First-principles data

compound & space group & system & method & remark & result & lab value \\
\hline
InZr4SnN4 & Cm, no. 8 & - & DFT (LDA) & doubtful: it includes the strain energy of another functional's geometry & formation enthalpy -1.37 eV per atom & - \\
TiCuAu & P6/mmm, no. 191 & - & TM & doubtful: it includes the strain energy of another functional's geometry & formation enthalpy -0.13 eV per atom & - \\
Be2BO3H & R-3c & - & HSEsol & - & calculated energy band gap 7.55 eV & - \\
Ba2CdS3 & Pnma, no. 62 & +3.6% shear strain between [100] and [001] & HSE06@PBE & - & calculated energy band gap 3.03 eV & - \\
GaInN2 & P-3m1, no. 164 & - & DFT (LDA) & - & calculated energy band gap 0.64 eV & In0.5Ga0.5N (alloy, wurtzite, P63mc): band gap 1.75 eV (film, 295 K, optical absorption) \\
NbWCu2Rh2 & Imm2, no. 44 & - & WC & - & electronic DOS in a window of about ±0.2 eV centered on the Fermi energy 1.022 states/eV per atom & - \\
BeMg4S5 & R3m, no. 160 & - & PET-OMat-S (machine-learned potential) & - & Voigt–Reuss–Hill shear modulus 20.17 GPa; Hill Young's modulus E_H 54.31 GPa; second-order elastic constant C11 86.94 GPa; second-order elastic constant C12 45.20 GPa; second-order elastic constant C13 38.15 GPa; second-order elastic constant C33 116.3 GPa & - \\
GaAl5SbAs5 & Pmm2, no. 25 & +4.5% shear strain between [100] and [010] & rMS-RPBEl & doubtful & electron effective mass m* 0.19 m0 & - \\